{"compound": "antimony telluride iodide (SbTeI)", "space_group": "C2/m", "system": "neutral Te antisite on the Sb site (Te_Sb), 36 atoms per supercell", "method": "rVV10", "remark": "doubtful", "total spin moment ms of the cell [Bohr magnetons]": 0.243, "largest on-site spin moment [Bohr magnetons]": 0.062}
{"compound": "K2NaInAs2", "space_group": "C2/c", "system": "neutral K antisite on the In site (K_In), 24 atoms per supercell", "method": "PBEsol", "remark": "doubtful: the moment doesn't fit the electron count, so bands are partly filled on this k-mesh", "total spin moment ms of the cell [Bohr magnetons]": 1.666, "largest on-site spin moment [Bohr magnetons]": 0.236}
{"compound": "Sr2In2O5", "space_group": "C2/m", "system": "(100) surface, 4.8 Å film", "method": "SevenNet-0 (machine-learned potential)", "specific surface energy [J m⁻²]": 0.47}
{"compound": "Mn2CoS3O3", "space_group": "Cm", "method": "HSE12s", "total magnetic moment per atom [μB per atom]": 0.59}
{"compound": "CaMgSb2", "space_group": "Pmmn", "system": "(100) surface, 4.4 Å film", "method": "vdW-DF-cx", "EA [eV]": 3.72}
{"compound": "YbFe4Ge2", "space_group": "P42/mnm", "system": "(100) surface, 3.5 Å film", "method": "r²SCAN", "remark": "4f moments left out", "total magnetic moment per atom [μB per atom]": 1.28}
{"compound": "ScPt5Zn4", "space_group": "P4/mmm", "system": "(101) facet, d_slab = 11.4 Å", "method": "r²SCAN", "specific surface energy [J m⁻²]": 1.73}
{"compound": "MgLaSn2", "space_group": "I-42m", "system": "Au substituting for Mg, 1 in 8", "method": "HSE06", "DOS near EF (about ±0.4 eV) [states/eV per atom]": 0.242}
{"compound": "HMnNiO3", "space_group": "Cmc21", "method": "PBEsol", "computed largest spacing between adjacent energy levels near the Fermi level [eV]": 0.655, "computed energy separation between the highest filled and lowest empty states [eV]": 0.655}
{"compound": "rhombohedral perovskite lanthanum gallium oxide", "system": "W-for-La substitution (W_La), site fraction 1/6", "measured": "undoped LaGaO3 (Pnma): band gap = 4.4 eV", "method": "HSEsol", "computed largest spacing between adjacent energy levels near the Fermi level [eV]": 2.183, "computed energy separation between the highest filled and lowest empty states [eV]": 2.068, "total spin moment ms of the cell [Bohr magnetons]": 3, "largest on-site spin moment [Bohr magnetons]": 2.271}
{"compound": "ordered CaAl3.5Ga0.5", "space_group": "C222", "method": "PET-MAD-S 1.6 (machine-learned potential)", "heat of formation [eV atom⁻¹]": -0.23}
{"compound": "Mn2Cl2BrI", "space_group": "Cm", "system": "neutral Cl vacancy (site 1 of 2), 24-atom cell", "method": "DD-RSH-CAM", "remark": "doubtful: the cell, or its vacuum, may be too small for this result", "computed largest spacing between adjacent energy levels near the Fermi level [eV]": 2.518, "computed energy separation between the highest filled and lowest empty states [eV]": 1.306}